Computed values

In experiments on Tb (P63/mmc), the shear modulus is 22.1 GPa (hcp), the Young's modulus is 57.5 GPa (low reliability), the Poisson's ratio is 0.261 (α, 298 K), the C11 is 69.2 GPa (hexagonal, single crystal, 298 K), the C12 is 24.65 GPa (295 K, measured values compiled by Hearmon) and the C13 is 21.8 GPa (single crystal). When hexagonal close-packed Tb is calculated with rVV10, the shear modulus (isotropic average) is 24.0 GPa, the isotropic Young's modulus is 60.4 GPa, the effective isotropic Poisson ratio is 0.260, the elastic stiffness coefficient c11 is 72.0 GPa, the elastic stiffness coefficient c12 is 23.5 GPa and the elastic stiffness coefficient c13 is 25.6 GPa.
When NaBrO3 (P213) is measured, the shear modulus is 16.69 GPa (cubic, single crystal, 300 K, Hill average of single-crystal constants, adiabatic, ultrasonic pulse), the Poisson's ratio is 0.265 (cubic, single crystal, 298 K, Hill average of single-crystal constants, adiabatic, ultrasonic pulse), the C11 is 55.8 GPa (at 298 K, by ultrasonic pulse superposition) and the C12 is 17 GPa (single crystal, 298 K, ultrasonic). When NaBrO3 (P213) is calculated with vdW-DF2, the shear modulus (isotropic average) is 18.5 GPa, the isotropic Young's modulus is 46.5 GPa, the effective isotropic Poisson ratio is 0.256, the elastic stiffness coefficient c11 is 60.0 GPa, the elastic stiffness coefficient c12 is 17.6 GPa and the elastic stiffness coefficient c13 is 17.6 GPa.
Measurements on C2 Si1 Ti3 (P63/mmc) find a shear modulus of 143.8 GPa, a Young's modulus of 326 GPa and a Poisson's ratio of 0.2 (298 K). We ran MS2 on C2 Si1 Ti3 (P6_3/mmc) and found that its shear modulus (isotropic average) is 152 GPa, its isotropic Young's modulus is 363 GPa, its effective isotropic Poisson ratio is 0.193, its elastic stiffness coefficient c11 is 391 GPa, its elastic stiffness coefficient c12 is 91.1 GPa and its elastic stiffness coefficient c13 is 107 GPa.
When Ba1 O4 S1 (Pnma) is measured, the shear modulus is 22.3 GPa (barite), the Young's modulus is 57.8 GPa (barite, polycrystal, natural massive barite) and the Poisson's ratio is 0.32 (barite, isotropic polycrystal average). When Ba1 O4 S1 (Pnma) is calculated with HSE06 hybrid DFT, the shear modulus (isotropic average) is 15.7 GPa, the isotropic Young's modulus is 42.8 GPa, the effective isotropic Poisson ratio is 0.367, the elastic stiffness coefficient c11 is 88.3 GPa, the elastic stiffness coefficient c12 is 44.3 GPa and the elastic stiffness coefficient c13 is 35.2 GPa.
Measurements on Y3Ga5O12 (Ia-3d) find a shear modulus of 92 GPa (garnet, single crystal, average from measured elastic constants, Brillouin scattering), a Young's modulus of 235 GPa (garnet, single crystal, average from measured elastic constants, Brillouin scattering), a Poisson's ratio of 0.28 (garnet, single crystal, average from measured elastic constants, Brillouin scattering), a C11 of 290 GPa (garnet) and a C12 of 117.3 GPa (ultrasonic velocities). We ran r2SCAN meta-GGA on YGG (Y3Ga5O12) and found that its shear modulus (isotropic average) is 90.0 GPa, its isotropic Young's modulus is 231 GPa, its effective isotropic Poisson ratio is 0.281, its elastic stiffness coefficient c11 is 288 GPa, its elastic stiffness coefficient c12 is 119 GPa and its elastic stiffness coefficient c13 is 119 GPa.
We ran revPBE+D3 on MAX-phase Ti2GaN and found that its shear modulus (isotropic average) is 128 GPa, its isotropic Young's modulus is 310 GPa, its effective isotropic Poisson ratio is 0.212, its elastic stiffness coefficient c11 is 339 GPa, its elastic stiffness coefficient c12 is 87.9 GPa and its elastic stiffness coefficient c13 is 109 GPa.
When YAl2 (Fd-3m) is measured, the C11 is 171 GPa. When cubic Laves phase YAl2 is calculated with r2SCAN0, the shear modulus (isotropic average) is 78.1 GPa, the isotropic Young's modulus is 181 GPa, the effective isotropic Poisson ratio is 0.160, the elastic stiffness coefficient c11 is 202 GPa, the elastic stiffness coefficient c12 is 31.9 GPa and the elastic stiffness coefficient c13 is 31.9 GPa.
We ran vdW-DF-cx on Mn3O4 (I41/amd) and found that its shear modulus (isotropic average) is 40.0 GPa, its isotropic Young's modulus is 109 GPa, its effective isotropic Poisson ratio is 0.362, its elastic stiffness coefficient c11 is 236 GPa, its elastic stiffness coefficient c12 is 93.0 GPa and its elastic stiffness coefficient c13 is 100 GPa.